Simulation summary

LAK predicts that ordered Sr0.5Ca0.5TiO3 in Fm-3m has a calculated band gap of 2.5 eV. r2SCAN meta-GGA predicts that NbNO in C2/m has a calculated band gap of 1.9 eV. Experiment gives NbNO (P21/c) a band gap of 2.1 eV (film). r2SCAN meta-GGA predicts that NaScF4 (sodium scandium tetrafluoride) in R-3m has a calculated band gap of 6.7 eV. GGA-PBE predicts that the (101) surface of Bi2O2Se in I4/mmm (11.1 Å film) has a calculated band gap of 1.4 eV. r2SCAN meta-GGA gives LaPd2Zn in P63/mmc a calculated band gap of 0.0 eV. LDA (VWN) gives a two-dimensional crystal of Ga6TeSe2S3 a calculated band gap of 1.6 eV. HSE06 hybrid DFT predicts that BaPbTiSnO6 in Pm has a calculated band gap of 3.5 eV. DFT-LDA predicts that the (001) face of C49 zirconium disilicide (9.1 Å thin film) has a calculated band gap of 0.0 eV. Experimentally, bulk ZrSi2 (Cmcm) has a band gap of 0 eV (metallic, no gap). HSE06@PBE predicts that the (100) face of ordered In0.25Ga0.25Al0.5N in I-4 (11.5 Å thin film) has a calculated band gap of 1.2 eV. r2SCAN meta-GGA gives the (0001) face of lonsdaleite-type tin (hydrogen-terminated film, 11.4 Å thick) a calculated band gap of 0.2 eV. Experiment gives bulk Sn (α (gray tin), Fd-3m) a band gap of 0.0 eV (zero-gap). HSE06@PBE gives SnGe7Se5Te2S in Pm a calculated band gap of 1.0 eV. HSE06 hybrid DFT gives the (11-20) face of Cs2TiCl3Br3 in R3m (3.7 Å thin film) a calculated band gap of 3.3 eV. HSE06@PBE predicts that a two-dimensional crystal of H2ZnO2 in P-3m1 (3L) has a calculated band gap of 4.2 eV. GGA-PBEsol gives a two-dimensional crystal of WSSe in R3m (5L) a calculated band gap of 0.0 eV. Experimentally, WSSe (R3m) has an optical gap of 1.77 eV (film, 1 layer, 295 K, micro-photoluminescence peak). PW91 gives the potassium sodium telluride KNaTe in F-43m a calculated band gap of 2.1 eV. DFT-LDA predicts that the (001) face of γ′-Cu3Al (4.6 Å thin film) has a calculated band gap of 0.0 eV.